Simulation summary

According to SevenNet-l3i5 (machine-learned potential), BaLa2Hg4 in Immm has a bulk modulus B of 38 GPa.
At the PET-OMat-S (machine-learned potential) level, MnCo2Al4 in R-3m shows a Voigt–Reuss–Hill shear modulus of 79.58 GPa, an E_Hill of 200.5 GPa, a stiffness matrix element C11 of 267.9 GPa, a stiffness matrix element C12 of 109.5 GPa, a stiffness matrix element C13 of 61.85 GPa and a stiffness matrix element C33 of 254.5 GPa.
At the r2SCAN level, Mn2Pd3Ni in C2/m (-0.8% [010] uniaxial strain) shows an electronic density of states near the Fermi level (within about 0.2 eV) of 0.579 states/eV per atom, a spin polarization around the Fermi energy of -50.73 % and a maximum site-projected spin moment of 4.083 μB.
According to PBEsol, Sc2TeSe in Cm has a mean atomic volume of 22.2 Å^3/atom.
At the HSE06 level, Cu5Fe in Cmmm shows an electronic density of states near the Fermi level (within about 0.2 eV) of 0.259 states/eV per atom, a spin polarization around the Fermi energy of -10.57 % and a maximum site-projected spin moment of 3.494 μB.
At the r2SCAN level, La2AlSi in Amm2 shows a lattice constant a of 6.954 Å, a length of lattice vector b of 4.650 Å, a unit-cell parameter c of 13.59 Å, a theoretical density of 5.033 g/cm^3, a nearest-neighbor distance averaged over all atoms of 2.891 Å and a minimum distance from Al to its nearest neighbors of 2.629 Å.
According to MACE-MPA-0 (machine-learned potential), Nb2Mo2CN3 in P3m1 (+1.2% [0001] uniaxial strain) has a strain energy of 2.411 meV per atom and a tension-positive uniaxial stress of 6.025 GPa.
At the PBEsol level, Cu2ScInO4 in R-3m (remark: doubtful) shows an orientationally averaged effective hole mass (harmonic average) of 8.421 m₀.
At the MACE-MPA-0 (machine-learned potential) level, Sc2Zn5In in Amm2 shows a bulk modulus B of 64 GPa.
According to HSE06, LaScOS2 in P4/nmm has a calculated direct band gap of 1.106 eV and a median of the optical transition energies of 6.563 eV.
At the PBEsol level, Y2Pt10Zn3Ga in Amm2 shows an electronic density of states near the Fermi level (within about 0.4 eV) of 0.387 states/eV per atom.
At the r2SCAN level, δ′-Ti2N in I4_1/amd ((110) in-plane biaxial strain of +0.75%) shows a relative change in the (110) interplanar spacing of -0.609 %.
According to rSCAN, Ca3SiO5 in I4/mcm (remark: doubtful: it includes the strain energy of another functional's geometry) has a ΔHf of -3.28 eV per atom. Experiment gives Ca3SiO5 (phase not stated) a formation enthalpy of -2881 kJ/mol (298 K).
At the MGGAC level, Sc2CoSn in P4/mmm (remark: doubtful) shows a magnetic moment per atom of 0.22 Bohr magnetons per atom.
According to PET-OMat-S (machine-learned potential), MnPt6In in P4/mmm has a bulk modulus B of 186 GPa.
At the PBEsol level, CoWSb2 in P6_3/mmc shows a lowest ω_opt(Γ) (< 0 if imaginary) of 86.40 cm^-1.
According to r2SCAN+rVV10, cinnabar (HgS) ((11-20) in-plane biaxial strain of +1.5%) has a calculated direct band gap of 2.011 eV. As measured, unstrained HgS (P3221) has a band gap of 2.0 eV.
At the r2SCAN+SOC level, Ag8CuSn3 in P3m1 (remark: doubtful) shows an electronic density of states near the Fermi level (within about 0.4 eV) of 0.348 states/eV per atom.
According to PBEsol, FeIr3 in Pm-3m (-1.6% uniaxial strain along [001]) has a theoretical density of 19.73 g/cm^3, a nearest-neighbor distance averaged over all atoms of 2.651 Å, a minimum distance from Fe to its nearest neighbors of 2.651 Å, a first-shell Fe bond distance (max.) of 2.679 Å and a mean ε_trans of 0.531 %. In experiments on unstrained FeIr3 (chengdeite, Pm-3m), the density is 19.3 g/cm³ (X-ray density).
At the r2SCAN level, Mn3Co4 in I4mm shows a theoretical density of 7.645 g/cm^3, a nearest-neighbor distance averaged over all atoms of 2.457 Å, a lattice constant a of 2.871 Å, a unit-cell parameter c of 21.11 Å and a shortest interatomic distance involving Co of 2.416 Å.
At the OFR2 level, Ba2CaAu in Pmmn ((100) in-plane biaxial strain of -2.4%) shows an electronic density of states near the Fermi level (within about 0.2 eV) of 1.165 states/eV per atom.
At the HSE06+D3 level, TiPt2S6 in R-3 (at a pressure of 1.5 GPa) shows a calculated bandgap energy of 1.49 eV.
At the LDA level, 2H delafossite AgAlO2 ((11-20) in-plane biaxial strain of -1.2%) shows a strain energy of 4.771 meV per atom and an average in-plane stress (tensile positive) of -6.007 GPa.
At the PET-OMAD-S (machine-learned potential) level, NbMoAl6 in Cmmm shows a ΔHf of -0.35 eV per atom.
At the r2SCAN level, Al4N3As in Cm shows an As-site bond length averaged over the 4 nearest neighbours of 2.261 Å.
At the PBEsol level, Cu6NbVTe8 in P-4m2 shows a ΔHf of -0.24 eV per atom.
According to PBEsol+SOC, PdAgSn in P4/nmm (constrained to the PdNiSn lattice) has an electronic density of states near the Fermi level (within about 0.2 eV) of 0.386 states/eV per atom.
At the r2SCAN+D3(BJ) level, TaMoN2 in P-6m2 shows an electronic density of states near the Fermi level (within about 0.2 eV) of 0.453 states/eV per atom and a Fermi-surface average of vF of 4.749 10⁵ m/s.
At the HSE06 level, Ti4CoS8 in C2/m shows a calculated bandgap energy of 0.00 eV.
At the PBEsol level, SiO2 in I41/amd (+0.5% uniaxial strain along [100]) (remark: without LO-TO splitting) shows an ω_max(Γ) of 1233 cm^-1. In experiments on unstrained SiO2 (rutile (stishovite), P42/mnm), the highest zone-centre phonon is 967 cm⁻¹ (Raman scattering).
According to r2SCAN, InGa3N3Sb in Cm ((001) in-plane biaxial strain of +1.2%) has a first-shell In bond distance (max.) of 2.470 Å and a relative change in the (001) interplanar spacing of -1.280 %.
At the RPA@PBEsol level, MnNi2Co in I4/mmm (remark: doubtful: it includes the strain energy of another functional's geometry) shows a ΔHf of 0.01 eV per atom.